Within PET-OMat-S (machine-learned potential), the (100) facet of CrKNa₂O₄ in I4̄2m (t_film = 5.7 Å) is found to have a surface formation energy of 0.38 J/m².

The (11-20) surface of InGa2B2Sb5 in R3m (6.1 Å film) was studied in DFT-r2SCAN, where its mean distance to the closest neighbouring atom equals 2.345 Å, its z_max − z_min of the slab's atomic positions equals 5.003 Å and its minimum nearest-neighbour distance equals 1.730 Å.

A neutral O vacancy (site 1 of 3) in a sheet of As2O3 (20-atom cell) was studied in DFT-HSE06, where its E_vac − E_VBM equals 5.89 eV.

DyIr₂Si₂ in I4/mmm was studied in DFT-PBEsol, where its near-Fermi-level density of states (DOS, window half-width ≈ 0.2 eV) equals 1.173 states/eV per atom, its spin polarisation of the electronic states near the Fermi level equals -72.51 % and its maximum site-projected spin moment equals 4.708 μB. Experimentally, it has an ordered moment of 10 μB (for Dy, neutron diffraction and Mössbauer study).

The neutral Si self-interstitial (Siᵢ) in ordered Sn₀.₂₅Ge₀.₅₆₂₅Si₀.₁₈₇₅ in P1 (32-atom host supercell, chemical potentials taken from the elemental phases) was studied in DFT-r2SCAN (remark: doubtful: a label or description may not fit the structure that was computed), where its formation energy equals 2.59 eV.

Within DFT-r2SCAN, a Li-on-Ag substitution (LiAg) in AgCu₃ in R3̄m (x_Li = 25%) is found to have a unit-cell edge length a of 2.647 Å, a c of 50.72 Å, an average distance from the dopant site to its 12 nearest neighbors of 2.675 Å and a volume change per atom of -1.980 %.

Within DFT-PBEsol, the (112̄0) facet of BiCl₆CoRb in P312 (t_film = 13.4 Å) (remark: doubtful: the cell isn't fully relaxed) is found to have an E_vac − E_VBM of 5.37 eV.

Within BEEF-vdW, AsMo₂S₂ in P1̄ is found to have a near-Fermi-level density of states (DOS, window half-width ≈ 0.4 eV) of 0.383 states/eV per atom.

Within HSE12s, a Li-on-Pt substitution (LiPt) (next to 11 Pt and 1 Ti) in Pt₈Ti in I4/mmm (x_Li = 12.5%) is found to have a near-Fermi-level density of states (DOS, window half-width ≈ 0.4 eV) of 0.401 states/eV per atom.

Ag2ZnF5 in Cc was studied in DFT-PBEsol, where its near-Fermi-level density of states (DOS, window half-width ≈ 0.4 eV) equals 0.440 states/eV per atom.

Sn substituting for As (site 1 of 3) in In2Ga3As3Sb2 in Cm (1 in 9) was studied in DFT-PBEsol, where its theoretical energy gap between occupied and unoccupied states equals 0.000 eV.

Within optB88-vdW, Mg₂N₃Nb in C2/c is found to have an average volume per atom of 12.6 Å^3/atom.

Within DFT-HSE06, a neutral Al vacancy in KNaAl2Si2 in P4mm (48-atom cell) (remark: doubtful) is found to have a cell spin magnetic moment of 1 μB.

Within DFT (LDA), InMgZr₂ in P4/mmm is found to have a near-Fermi-level density of states (DOS, window half-width ≈ 0.4 eV) of 0.855 states/eV per atom.

The (112̄0) facet of ordered Y₂AgIn₀.₅Ga₀.₅ in R3̄m (t_film = 12.8 Å) was studied in PET-OMAD-S (machine-learned potential), where its surface formation energy equals 0.97 J/m².

Within DFT-HSE06, LiCd2GaSe4 in I-42m is found to have a theoretical band gap of 2.32 eV.

Within WC, a neutral H interstitial in Ga3Al5P2As6 in R3m (48-atom cell, from the pure elements) (remark: doubtful: it includes the strain energy of another functional's geometry) is found to have a formation energy of 1.47 eV.

Within DFT-HSE06, the (110) facet of Al₃FeSc₄ in P4/mmm (t_film = 9.1 Å) (remark: doubtful: it includes the strain energy of another functional's geometry) is found to have a surface formation energy of 1.28 J/m².

Within DFT-PBEsol, the (100) surface of ZrIr2In in I4/mmm (4.3 Å film) is found to have a surface formation energy of 2.02 J/m².

Within DFT-HSE06, the (100) facet of FeNiPt in C2 (t_film = 8.5 Å) is found to have a workfunction of 4.70 eV.

Within HISS, the (001) facet of BaS₄Ti in C2/c (t_film = 13.9 Å) is found to have a theoretical band gap of 2.69 eV.

Cs2Ga3 in I4/mmm was studied in PET-MAD-S 1.6 (machine-learned potential), where its K0 equals 23 GPa.

Within DFT-HSE06, Ag₆NbSbSe₆Te₂ in R3m is found to have an average volume per atom of 34.6 Å^3/atom.

Within r²SCAN+D3(BJ)-ATM, neutral antisite Cu on the W sublattice (CuW) (14-fold site) in Cu₄W in Pm (30-atom host supercell) is found to have a near-Fermi-level density of states (DOS, window half-width ≈ 0.4 eV) of 0.522 states/eV per atom.